Computed values

LDA run on rhombohedral AgCoS2 [R-3m] (remark: doubtful: the gap is so narrow that the bands may be crossed or inverted) finished: computed band gap = 0.10 eV
r2SCANh run on tetragonal NaAlS2 [P-4m2] finished: computed band gap = 3.66 eV
HSE06 run on trigonal LiMn3S4F2 [P-3m1], uniaxial [11-20] strain of +1% finished: computed band gap = 0.00 eV
HSE06 run on rhombohedral ordered In0.25Ga0.75P0.75As0.25 [R3m] finished: computed band gap = 1.13 eV
HSE06 run on Na2ThPbSeS3 [Pm] finished: computed band gap = 2.39 eV
PBEsol run on triclinic WAlS3O [P-1] finished: computed band gap = 0.00 eV
PBEsol+DMFT run on orthorhombic ZrHfTiO [Immm] finished: computed band gap = 0.00 eV
HSE06 run on monoclinic Na2LiTl2Br5 [C2/m] finished: computed band gap = 4.00 eV
HSE06 run on tetragonal Pt2AgCu3 [P4/mmm] finished: computed band gap = 0.00 eV
HSE06 run on rhombohedral LiLa2NbO6 [R3] finished: computed band gap = 5.19 eV
HSE06 run on cubic zinc(II) sulfide, [110], [001] shear strain component = +1.5% finished: computed band gap = 3.35 eV [experiment: unstrained ZnS (β, F-43m): band gap 3.6 eV (0 K)]
HSE06 run on CuIn3As2S2 [P-4m2], on the lattice of CuIn3P2S2 finished: computed band gap = 0.80 eV
r2SCAN+D3(BJ) run on rhombohedral CdInPS [R3m], uniaxial [0001] strain of -2.4% finished: computed band gap = 1.25 eV
PBEsol run on tetragonal SrAu2As2 [I4/mmm] finished: computed band gap = 0.00 eV
r2SCAN+D3(BJ) run on cinnabar (HgS) [P3221] finished: computed band gap = 1.69 eV [experiment: band gap 2.0 eV (red form)]
HSE06+D3 run on γ-H4NBr, uniaxial [100] strain of -0.75% finished: computed band gap = 5.69 eV
LDA run on SrCuN [P42/mmc] finished: computed band gap = 0.00 eV
PBEsol run on GaAl3N3P [Cm], +3% biaxial strain in the (010) plane, other dimensions held finished: computed band gap = 0.00 eV
BEEF-vdW run on monoclinic LaMg2Zn2 [C2/m] finished: computed band gap = 0.00 eV
LDA run on tetragonal ZrAlSe [P4/nmm], using the ZrGaSe cell parameters finished: computed band gap = 0.00 eV
rev-vdW-DF2 run on rhombohedral boron nitride, uniaxial [11-20] strain of -2% finished: computed band gap = 4.00 eV [experiment: unstrained BN (3-layer polytype, R3m): optical gap 5.95 eV (8 K, micro-photoluminescence)]
WC run on Li2Al2SSe3 [C2] finished: computed band gap = 3.02 eV
HSE06 run on tetragonal Ti5WZn2 [I4/mmm] finished: computed band gap = 0.00 eV
HSE06 run on tetragonal VNi2Si2 [I4/mmm], using the TaNi2Si2 cell parameters finished: computed band gap = 0.00 eV